Tl3TaO4 [P63]; r2SCAN; bulk modulus: 6 GPa
ZrMo7N8 [P3m1]; r2SCAN; energy of formation: -0.63 eV per atom
Gd3Al5O12 garnet; an estimate of Ce³⁺'s light (r²SCAN+U ΔSCF and a learned potential's force constants); estimated Stokes shift of Ce³⁺: 0.33 eV; estimated width of each of Ce³⁺'s two emission bands at 300 K: 254 meV
Tb3InSe6 [Pnnm]; HSE06 (remark: 4f levels left out); computed least direct gap: 1.37 eV; computed band gap with spin-orbit coupling: 1.31 eV
NaCu4Cd2ZnGa4 [P4/mbm], (221) surface; r2SCAN; surface energy: 0.88 J/m²
CuMg23Mo7ReN32 [Cm]; r²SCANh; net moment: 0.00 μB per atom
Mg19TiO20 [Cmmm]; r2SCAN; energy of formation: -2.93 eV per atom
Na3Ni2TaO6 [C2/m]; r²SCAN+U+rVV10; hole mass in the lightest direction: 1.68 mₑ; distance from the holes' edge to the other spin's: 0.64 eV; holes' distance to the next band at their edge: 0.36 eV
Ni4V9O27(010) surface [P-1], on: anion; r²SCAN+U; adsorption energy of H on an anion: -2.72 eV
Cu29Be3Ge4 [P31m]; r2SCAN; shear modulus: 46 GPa; Young's modulus: 127 GPa
AgHg2InSe4 [Cm]; HSE06; computed least direct gap: 0.23 eV; computed band gap with spin-orbit coupling: 0.20 eV
Sc4GeTe4 [P21/m]; r²SCAN+rVV10; energy of formation: -1.29 eV per atom